[LAK] double perovskite Cs2NaFeCl6, using the Hubbard-U-corrected r2SCAN-rVV10 structure: calculated band gap = 2.00 eV [experimental value: optical gap 2.1 eV (roughly, at room temperature, by optical absorption and photoluminescence, on a single crystal)]
[HSE] 1T-ZrS2, geometry: r2SCAN-rVV10: calculated band gap = 1.67 eV [experimental value: band gap 1.82 eV]
[G0W0@r2SCAN, plus r2SCAN's shift by spin-orbit coupling] orthorhombic PbBr2, geometry: r2SCAN-rVV10: calculated band gap = 4.01 eV [experimental value: optical gap 3.93 eV (8 K, two-photon excitation spectroscopy)]
[HSE06+D3] K3B6O10Br (R3m, no. 160): calculated band gap = 6.74 eV
[vdW-DF-cx] zero-dimensional perovskite Cs4PbBr6 (R-3c, no. 167): calculated band gap = 3.84 eV [experimental value: optical gap 3.6 eV (powder, 295 K, diffuse reflectance)]
[r2SCAN+D3] pyrite-type RhSe2: calculated band gap = 0.00 eV [experimental value: RhSe2 (phase not stated): optical gap 0.6 eV (300 K, direct)]
[DD-RSH-CAM with spin-orbit coupling] rock-salt KBr (Fm-3m, no. 225), geometry: r2SCAN-rVV10: calculated band gap = 7.72 eV [experimental value: band gap 7.4 eV]
[HSE] La10OSe14 (I41/acd, no. 142), geometry: r2SCAN-rVV10: calculated band gap = 2.28 eV
[SCAN] ZnMn2O4 (I41/amd): calculated band gap = 1.46 eV [experimental value: band gap 1.7 eV (spinel, p-type)]
[HSE06+D3] CsBi3Se5 (Pnma, no. 62): calculated band gap = 1.49 eV
[HSEsol] hexagonal YAlO3 (P63/mmc, no. 194): calculated band gap = 5.38 eV
[rev-vdW-DF2] C40 CrSi2: calculated band gap = 0.35 eV [experimental value: band gap 0.35 eV (C40 hexagonal, indirect)]
[optB86b-vdW] rock-salt YbSe (Fm-3m, no. 225): calculated band gap = 0.00 eV [experimental value: band gap 1.35 eV (lower end of a quoted experimental range)]
[HSE06+D3] schafarzikite (FeSb2O4) (remark: D3 may have made this false): calculated band gap = 1.78 eV
[r2SCANh] NdFeO3 (Pnma), on the r2SCAN+U structure (remark: 4f levels left out): calculated band gap = 3.10 eV [experimental value: optical gap 2.06 eV (orthorhombic)]
[GGA-PBEsol] Cs2Sb (Pnma, no. 62): calculated band gap = 0.27 eV
[HSE06 with spin-orbit coupling] cubic double perovskite Ba2ZnWO6, geometry: r2SCAN: calculated band gap = 4.46 eV
[PBE0] Ca2CuO3 (Immm, no. 71): calculated band gap = 4.08 eV [experimental value: band gap 1.7 eV (electron spectroscopy)]
[LAK] perovskite YTiO3 (Pnma): calculated band gap = 0.37 eV [experimental value: band gap 1.0 eV (Mott gap, approximate)]
[HSE] Cs2Hg3I8 (Cm, no. 8) (remark: it relaxed far from the starting structure): calculated band gap = 2.83 eV
[an optimally tuned hybrid with spin-orbit coupling] Pb2NbO2(SeO3)2Cl (P21, no. 4), geometry: r2SCAN: calculated band gap = 4.13 eV [experimental value: Pb2NbO2(SeO3)2Cl (monoclinic): band gap 3.67 eV]
[LC-ωPBE] DyVO4 (I41/amd), on the r2SCAN structure (remark: 4f levels left out): calculated band gap = 9.96 eV [experimental value: optical gap 3.72 eV (roughly, at an unstated temperature, by diffuse reflectance, on a polycrystal)]
[B3LYP] SrCu2O2 (I41/amd, no. 141), geometry: r2SCAN: calculated band gap = 3.69 eV [experimental value: band gap 3.3 eV]
[r2SCANh] Ba3Gd2P4S16 (Pbcn): calculated band gap = 3.37 eV
[revPBE] tetragonal CsAuBr3 perovskite (I4/mmm, no. 139): calculated band gap = 1.17 eV [experimental value: optical gap 1.6 eV (distorted perovskite, optical reflectivity)]
[PBEsol with ACBN0's U's] monoclinic GeP (C2/m), on the r2SCAN+rVV10 structure: calculated band gap = 0.59 eV [experimental value: band gap 0.9 eV]
[BLYP] Fe2B2O5 (P-1, no. 2): calculated band gap = 0.00 eV [experimental value: band gap 3.6 eV (absorption edge from diffuse reflectance)]
[HLE17] TlTaS3 (Pnma, no. 62), geometry: r2SCAN: calculated band gap = 0.78 eV [experimental value: band gap 0.78 eV (chain structure of edge-sharing double octahedra, powder, optical measurement)]
[r2SCAN+D3] Cs2HgSn3S8 (P212121, no. 19): calculated band gap = 2.07 eV [experimental value: band gap 2.72 eV (orthorhombic)]
[CAM-B3LYP] scheelite-type CaMoO4 (I41/a, no. 88), geometry: r2SCAN: calculated band gap = 8.09 eV [experimental value: band gap 3.79 eV (tetragonal scheelite, powder, UV-vis diffuse reflectance)]
[DD-RSH-CAM with spin-orbit coupling] filled skutterudite CeFe4P12 (Im-3), on the r2SCAN structure: calculated band gap = 0.93 eV [experimental value: band gap 0.13 eV (filled skutterudite, single crystal, fit to activated behaviour)]
[QSGW with the vertex] α-TeO2 (P41212, no. 92), geometry: r2SCAN: calculated band gap = 5.16 eV [experimental value: optical gap 3.75 eV (α)]